Simulation summary

With BEEF-vdW, we obtain for the (100) surface of Hf2MoZn2 in Cmmm (7.3 Å film) an E_vac − E_F of 3.96 eV.

With HSE12, we obtain for a neutral Ge vacancy (site 2 of 2) in LuGe2TaO8 in I-4 (24-atom cell) a calculated widest band gap in the vicinity of the Fermi level of 3.085 eV, a calculated gap between the highest occupied and lowest unoccupied levels of 3.085 eV, a total magnetization of the cell of 4 μB and a largest on-site spin moment of 0.833 μB.

With r2SCAN, we obtain for Ge2Sc in P2_1/m, monoclinic a density of states N(E) averaged over approximately E_F ± 0.4 eV of 0.390 states/eV per atom, an isotropic shear modulus μ (Hill approximation) of 57.25 GPa, a Young's modulus E in the Hill approximation of 140.1 GPa, a Poisson's ratio (Voigt–Reuss–Hill average) of 0.223, a longitudinal wave speed c_L in a polycrystal of 5.302 km/s and a speed of sound (shear waves, polycrystal) of 3.164 km/s.

Experiment gives Cu3Nb2O8 (P-1) a band gap of 2.5 eV (film, 145 nm, 295 K, UV-vis absorption edge). Calculations on Lu on the Nb site in Cu3Nb2O8 in P-1, triclinic (1 in 4) with r2SCANh (remark: not the ground state; doubtful: the cell isn't fully relaxed) yield a calculated widest band gap in the vicinity of the Fermi level of 1.395 eV, a calculated gap between the highest occupied and lowest unoccupied levels of 1.395 eV, a total magnetization of the cell of 4 μB and a largest on-site spin moment of 0.732 μB.

Calculations on NbPd8Ta3 in Immm, orthorhombic with PBEsol (remark: doubtful: it relaxed to a cell whose proportions differ from the given one's by over 8%) yield a longitudinal wave speed c_L in a polycrystal of 4.711 km/s, a speed of sound (shear waves, polycrystal) of 1.927 km/s and a θ_D from elastic constants of 260.3 K.

Calculations on a neutral O vacancy (site 2 of 2) in BaO3Sn in P4/mmm, tetragonal (under -3% of biaxial strain in the (001) plane, 30-atom cell, from the pure elements) with MACE-MPA-0 (machine-learned potential) yield a formation energy E_f of 4.33 eV.

With LDA, we obtain for Ga3InP3Sb(11-20) in P3m1, trigonal (10.1 Å film) (remark: doubtful: it includes the strain energy of another functional's geometry) a surface energy of 0.61 J m⁻².

Calculations on Ga4Ni3Sr3 in R3m, rhombohedral with PBEsol yield a calculated band gap of 0.00 eV.